DFT results

compound & symmetry & case & functional & remark & result & measured \\
\hline
rhombohedral YFeO$_{3}$ (yttrium iron oxide) & R3m & - & r²SCAN & - & shear modulus of elasticity 64 GPa; E-modulus 170 GPa & - \\
cubic Sr2Si & Fm-3m & (111) surface & r²SCAN & - & γ$_{surf}$ 0.45 J/m^2 & - \\
orthorhombic NdRu2O5 & Pnma & - & HSE06 & 4f moments left out & net magnetic moment μ 0.00 Bohr magnetons per atom & - \\
tetragonal CaF$_{2}$ (calcium fluoride) & I4$_{1}$/amd & - & diffusion Monte Carlo on cohesion (with LDA's fixed nodes, against r²SCAN) & - & diffusion Monte Carlo correction to the cohesive energy -0.04 eV atom⁻¹ & - \\
trigonal CsCr$_{3}$O$_{8}$ (cesium chromium oxide) & P$\bar{3}$m1 & - & r²SCAN+U & - & volume 17.1 Å³ per atom & CsCr3O8 (Pnma): volume 15.12 Å³/atom (diffraction) \\
Ti3Se4 & P63/m & - & r²SCAN & - & maximum local magnetic moment 0.60 μ_B; magnetization 0.00 T; absolute spin polarisation at the Fermi level 9 %; energetic preference for ferromagnetism over the lowest-lying alternative ordering -4 meV per magnetic atom & - \\
trigonal Ni-Al-Sn compound Ni$_{3}$AlSn & P$\bar{3}$m1 & - & r²SCAN & - & volume 13.5 Å³ per atom & - \\
α-BiB$_{3}$O$_{6}$ & C2 & - & r²SCAN & - & bulk modulus B 52 GPa & bulk modulus 38 GPa (high-pressure powder XRD) \\
monoclinic TaSbO$_{5}$ & Cc & spin polarisation off & r²SCAN+rVV10 & - & volume 11.6 Å³ per atom & - \\
trigonal ordered Sc$_{0.25}$Ga$_{0.75}$N & P3m1 & - & r²SCAN & - & net magnetic moment μ 0.01 Bohr magnetons per atom & - \\
rhombohedral Co$_{2}$In$_{2}$Si$_{3}$ (cobalt indium silicide) & R$\bar{3}$m & - & r²SCAN & - & net magnetic moment μ 0.00 Bohr magnetons per atom & - \\
orthorhombic Sc$_{5}$Hf$_{5}$Si$_{6}$ (scandium hafnium silicide) & Amm2 & - & r²SCAN & - & volume 19.0 Å³ per atom & - \\
monoclinic Bi$_{2}$IrO$_{5}$ (bismuth iridium oxide) & Pc & - & r²SCAN+rVV10 & - & E$_{form}$ -1.13 eV atom⁻¹ & - \\
Zr2W3Mn & P63/mmc & - & r²SCAN & - & E$_{form}$ -0.08 eV atom⁻¹ & - \\
rhombohedral CuCr$_{4}$VOS$_{7}$ & R3m & - & r²SCAN & - & ρ 3.84 g/cm³; decomposition energy (negative if stable) 96 meV atom⁻¹; E$_{coh}$ 4.38 eV atom⁻¹ & - \\
orthorhombic BaY$_{2}$Te$_{4}$ (barium yttrium telluride) & Pnma & - & an optimally tuned hybrid (PBE-based) & - & tuned short-range Fock exchange fraction α 39.3 %; spread of the Wannier function used for tuning 3.54 Å² & - \\